DFT results

Compound & Space group & System & expt. & Method & Remark & Result \\
\hline
CaLaRh4In2 & P-6m2 & (11-20) surface, 6.8 Å film & - & PBEsol & - & near-Fermi-level density of states (DOS, window half-width ≈ 0.2 eV) 0.962 states/eV per atom \\
LiScAs2O7 & C2 & neutral V_O (site 2 of 4), supercell size: 33 atoms & - & HSE06 & - & maximum displacement of a host atom from its unrelaxed position 0.843 angstrom \\
V10Mn & C2/m & (001)-oriented surface, 4.9 Å thick film & - & MACE-MPA-0 (machine-learned potential) & - & surface energy γ 2.9 J m⁻² \\
cassiterite (SnO2) & - & - & band gap 3.8 eV (rutile, powder, UV-vis-NIR diffuse reflectance) & GW (G0W0@PBEsol) & - & computed bandgap 2.7 eV \\
ZrTi4Fe5 & P4/mmm & neutral V_Ti (site 1 of 2), supercell size: 40 atoms & - & PBEsol & - & near-Fermi-level density of states (DOS, window half-width ≈ 0.4 eV) 0.619 states/eV per atom \\
hexagonal Mn3Ge & P63/mmc & Mg substituting for Ge, 1 in 6 & - & r2SCAN & - & substitutional energy 1.6 eV \\
Cr2Mn3Al & P4/mmm & - & - & PET-OMat-S (machine-learned potential) & - & atomic volume 11 Å^3/atom \\
Pb4SnS5 & C2/m & (100)-oriented surface, 12.0 Å thick film & - & HISS+SOC & - & computed direct gap Eg,dir 1.413 eV \\
Fe3O4 & Amm2 & Cu substituting for Fe (site 1 of 2), 1 in 18 & - & r2SCAN & - & near-Fermi-level density of states (DOS, window half-width ≈ 0.4 eV) 0.265 states/eV per atom; spin polarization near the Fermi level 3.61 %; total spin moment per cell 3.011 Bohr magnetons; largest local magnetic moment (spin contribution) 3.911 Bohr magnetons \\
Li2IrBr6 & P-31m & - & - & HSE06+D3(BJ) & - & largest local magnetic moment (spin contribution) 0.650 Bohr magnetons \\
SrAgCuSi2 & I-4m2 & Cd substituting for Ag, 1 in 5 & - & LDA & doubtful: it includes the strain energy of another functional's geometry & substitutional energy 0.2 eV \\
L12 Pt3Ag & Pm-3m & Rh_Ag, 1 of 8 replaced & - & r2SCAN+SOC & - & substitutional energy -0.3 eV \\
MgPtIn & F-43m & (110)-oriented surface, 13.4 Å thick film & - & r2SCAN & - & surface energy γ 1.0 J m⁻² \\
MoSi2-type Ti2Pd & I4/mmm & Mo substituting for Pd, 1 in 9 & - & PET-OMat-S (machine-learned potential) & - & substitutional energy 1.0 eV \\
CuAgSn2Zn2Mn2Se8 & C2 & - & - & OFR2 & doubtful: it includes the strain energy of another functional's geometry & formation energy per atom -0.4 eV per atom \\
Nb2AsP & Cm & neutral V_Nb (site 4 of 4), pure-element reservoirs, 24-atom supercell & - & PBEsol & - & ΔEf 4.2 eV \\
MoRuGe & P-6m2 & - & - & MACE-MPA-0 (machine-learned potential) & - & elastic stiffness coefficient c44 45.67 GPa; VRH Poisson's ratio 0.403; speed of sound (longitudinal, polycrystalline) 6.182 km/s; polycrystalline transverse sound velocity 2.490 km/s; θD from the mean sound velocity 342.5 K \\
Ag4AlIn3Se8 & C2 & - & - & HSE06 & - & E_mix (ref. AgInSe2 and AgAlSe2, both I-42d) 3.641 meV per atom \\
La2Ir2Pt2P3 & I-4m2 & Se substituting for P (5-fold site), 1 in 12 & - & r2SCAN+SOC & doubtful: it includes the strain energy of another functional's geometry & substitutional energy 1.4 eV \\
K2CoF2Br2 & C2/m & Cl_Br, with 12.5% chlorine & - & r2SCAN & - & computed largest spacing between adjacent energy levels near the Fermi level 1.606 eV; computed gap between the highest occupied and lowest unoccupied levels 1.606 eV \\
Y2Pt3AlSi4 & P-4m2 & - & - & r2SCAN & doubtful & near-Fermi-level density of states (DOS, window half-width ≈ 0.4 eV) 0.253 states/eV per atom \\
Sc2PdCuAl4 & Amm2 & (110)-oriented surface, 8.8 Å thick film & - & r2SCAN & - & avg. NN distance rNN 2.543 angstrom; slab thickness between the outermost nuclei 8.358 angstrom; shortest interatomic distance 2.399 angstrom \\
Fe5Si3 & Im-3m & Mn substituting for Fe (next to 8 Fe), 10% Mn & - & r2SCAN & - & near-Fermi-level density of states (DOS, window half-width ≈ 0.4 eV) 0.367 states/eV per atom; spin polarization near the Fermi level 90.23 %; total spin moment per cell 7 Bohr magnetons; largest local magnetic moment (spin contribution) 2.870 Bohr magnetons \\
Pd4AuIn & C2/m & (010)-oriented surface, 5.9 Å thick film & - & r2SCAN+SOC & doubtful: it includes the strain energy of another functional's geometry & surface energy γ 1.6 J m⁻² \\
LaCu2InO4 & P-3m1 & neutral Cu_La, supercell size: 32 atoms & - & MVS & - & computed largest spacing between adjacent energy levels near the Fermi level 0.395 eV; computed gap between the highest occupied and lowest unoccupied levels 0.395 eV \\
RhSn4 & P4/nbm & - & - & r2SCAN & - & formation energy per atom -0.2 eV per atom \\
AgCuNiSn & Ama2 & (010) surface, 8.9 Å film & - & TASK & doubtful & near-Fermi-level density of states (DOS, window half-width ≈ 0.2 eV) 0.442 states/eV per atom \\
KInCl3 & R3 & Ga_In (site 1 of 2), 1 of 8 replaced & - & r2SCAN+D3(BJ) & - & substitutional energy 0.4 eV \\
Y4PdAg2Ga & R-3m & (10-10) surface, 4.3 Å film & - & HSE06 & - & near-Fermi-level density of states (DOS, window half-width ≈ 0.2 eV) 0.803 states/eV per atom \\
Ti8SiGeC4S2 & Imm2 & - & - & SevenNet-l3i5 (machine-learned potential) & - & isotropic shear modulus μ (Hill approximation) 89.41 GPa; Young's modulus E in the Hill approximation 224.9 GPa; max. Γ phonon freq. (computed cell) 661.5 cm-1; E_mix (ref. Ti4SiC2S and Ti4GeC2S, both P-6m2) -1.958 meV per atom; VRH Poisson's ratio 0.258; speed of sound (longitudinal, polycrystalline) 7.523 km/s \\
KLi2LuSb2 & P-3m1 & - & - & HSE06 & - & computed largest spacing between adjacent energy levels near the Fermi level 1.180 eV; computed gap between the highest occupied and lowest unoccupied levels 1.180 eV \\
HgZn3STe3 & P3m1 & (11-20)-oriented surface, 10.6 Å thick film & - & LDA & - & computed bandgap 1.0 eV \\